YGG (yttrium gallium garnet) by r2SCANh => orientation-averaged shear modulus G 92.9 GPa, polycrystalline Young's modulus E 238 GPa, isotropic Poisson ratio ν 0.280, second-order elastic constant C11 297 GPa, second-order elastic constant C12 122 GPa, second-order elastic constant C13 122 GPa; vs experimental value: shear modulus 92 GPa (garnet, single crystal, average from measured elastic constants, Brillouin scattering), Young's modulus 235 GPa (garnet, single crystal, average from measured elastic constants, Brillouin scattering), Poisson's ratio 0.28 (garnet, single crystal, average from measured elastic constants, Brillouin scattering), C11 290.3 GPa (garnet, single crystal, 300 K), C12 117.3 GPa (ultrasonic velocities)
olivine-type beryllium aluminate, cell and ions relaxed in r2SCAN+rVV10 by DFT-r2SCAN => electronic part of the relative permittivity (εel) 2.99
alpha-calcium silicon nitride, at the r2SCAN geometry by DD-RSH-CAM => calculated smallest direct gap 5.46 eV; vs experimental value: optical gap 4.16 eV (orthorhombic, powder, diffuse reflection spectrum)
Eu2Ge2OS6Zn (P-42_1m) by BEEF-vdW (remark: in its own antiferromagnetic order) => net magnetic moment μ 0.0 μB/atom
sulvanite Cu3VS4 (P-43m) by PBE+U (remark: the highest polar mode's) => TO phonon frequency at Γ 436 cm^-1
BaHgS2 (Pmc2_1) by r2SCAN+D4 => calculated Eg 1.5 eV
zirconium dodecaboride (Fm-3m) by HSE06+D3 => cell volume per atom 8 Å^3/atom; vs experimental value: volume 7.81 Å³/atom (140 K, diffraction)
corundum-type V2O3 (R-3c) by vdW-DF2 => cell volume per atom 11 Å^3/atom; vs experimental value: volume 9.86 Å³/atom (diffraction)
rock-salt potassium iodide by vdW-DF2 => cell volume per atom 46 Å^3/atom; vs experimental value: volume 43.78 Å³/atom (diffraction)
neodymium dititanate (P2_1) by revPBE => static dielectric constant 43; vs experimental value: static permittivity 36 (ceramic, microwave)
gamma-titanium aluminide (P4/mmm) by OFR2 => local spin moment on Ti 0.00 μB
mohite (dicopper tin trisulfide) by optB88-vdW => cell volume per atom 21 Å^3/atom; vs experimental value: volume 20.06 Å³/atom (293 K, diffraction)
lacunar spinel GaNb4S8 by revPBE+D3 => cell volume per atom 18 Å^3/atom; vs experimental value: volume 19.15 Å³/atom (50 K, diffraction)
A15 IrTi3 by AM05 => compressional wave velocity vp 4.64 km/s, S-wave velocity VS 1.22 km/s, ΘD 167 K; vs experimental value: Debye temperature 238 K (A15)
CeCoIn5 (P4/mmm) by DFT-HSE06 => local spin moment on Ce 1.06 μB, local spin moment on Co 1.94 μB
columbite-type nickel niobate by revPBE+D3 (remark: D3 may have made this false) => local spin moment on Ni 1.54 μB